formula; space group; case; observed; functional; remark; result
CsCl-type CoSi; Pm-3m; [001]–[110] shear strain: +2.25%; -; OFR2; -; net moment 0.4 μB per atom
Ga4Al2P5Sb; P3m1; -; -; DFT-r2SCAN; "doubtful: differences from other cells or methods may come from unequal k-meshes, smearings or other settings; without LO-TO splitting"; top optical phonon 444 cm⁻¹
Pd4Pt2Ge3; Amm2; -; -; DFT-r2SCAN; -; "density 12.51 g/cm³; mean distance to the nearest neighbour 2.514 Å; lattice constant a 3.631 Å; lattice constant b 11.45 Å; lattice constant c 6.598 Å; mean distance from Pt to its 10 nearest neighbours 2.756 Å"
Cs2H2FI3; Fmm2; -; -; DFT-PBEsol; without LO-TO splitting; top optical phonon 3051 cm⁻¹
HgZn3S2Se2; Pm; -; -; GLLB-SC; -; mean electron mass 0.13 electron masses
Y3ScC2Se2; P3m1; -; -; DFT (LDA); -; calculated band gap 0.0 eV
Ta6CN2; P-31m; -; -; DFT-HSE06; -; lowest optical phonon at the zone centre (negative if imaginary) 126.1 cm⁻¹
NaLiTe; P42/mmc; -; NaLiTe (Pnma): volume 25.07 Å³/atom (diffraction); DFT-PBEsol; -; volume 28 Å³ per atom
MgCd2SeSTe; Cm; (001) in-plane biaxial strain of +1%; -; DFT-HSE06; -; "longest distance from Mg to its first shell of neighbours 2.773 Å; strain normal to the (001) plane -1.182 %"
Ba3MgO; Pm-3m; -; -; DFT-HSE06; -; energy of formation -1.0 eV per atom
Pb4Zn2SnTe7; R3m; -; -; DFT-r2SCAN; -; volume 33 Å³ per atom
Nb4CN3; P-3m1; -; -; DFT-PBEsol; -; volume 11 Å³ per atom